Calculated properties

At the DFT (PBEsol) level, Lu₄AsPSe₃ (space group P6̄m2) shows an atomic volume of 25 Å^3/atom.
According to SevenNet-0 (machine-learned potential), InGaAlP₃ (space group Cm) (uniaxial strain ∥ [010]: -4.5%) has an atomic volume of 22 Å^3/atom.
According to SevenNet-0 (machine-learned potential), Sr₂CuCoO₆ (space group P4/mmm) (uniaxial strain ∥ [100]: -1%) has an atomic volume of 12 Å^3/atom.
At the DFT (PBEsol) level, Pb₂TiSnO₆ (space group P4mm) shows an atomic volume of 13 Å^3/atom.
According to DFT (r2SCAN), Zn2InAlO5 (space group P63/mmc) has an atomic volume of 11 Å^3/atom.
According to MACE-MPA-0 (machine-learned potential), Ca₃LaTaAl₃O₁₂ (space group Amm2) has an atomic volume of 11 Å^3/atom.
According to DFT (r2SCAN), MoW2N3 (space group I4/mmm) (at 4 GPa) has an atomic volume of 10 Å^3/atom.
At the DFT (PBE) level, HfMo₂IrO₈ (space group C2/m) shows an atomic volume of 12 Å^3/atom.
Experiment gives PdGe (Pnma) a volume of 15.75 Å³/atom (diffraction). According to DFT (PBEsol), orthorhombic palladium monogermanide has an atomic volume of 16 Å^3/atom.
At the DFT (PBE) level, ilmenite-type ZnSnO3 (space group R-3) shows an atomic volume of 12 Å^3/atom.
In the lab, Zn (P63/mmc) shows a volume of 15.21 Å³/atom (diffraction). According to DFT (PBE), Zn (space group Fm-3m) has an atomic volume of 15 Å^3/atom.
Measurements on unstrained CrPS4 (C2) find a volume of 20.16 Å³/atom (diffraction). According to DFT-LDA, CrPS4 (space group C2/m) (-1.5% biaxial strain in the (001) plane) has an atomic volume of 18 Å^3/atom.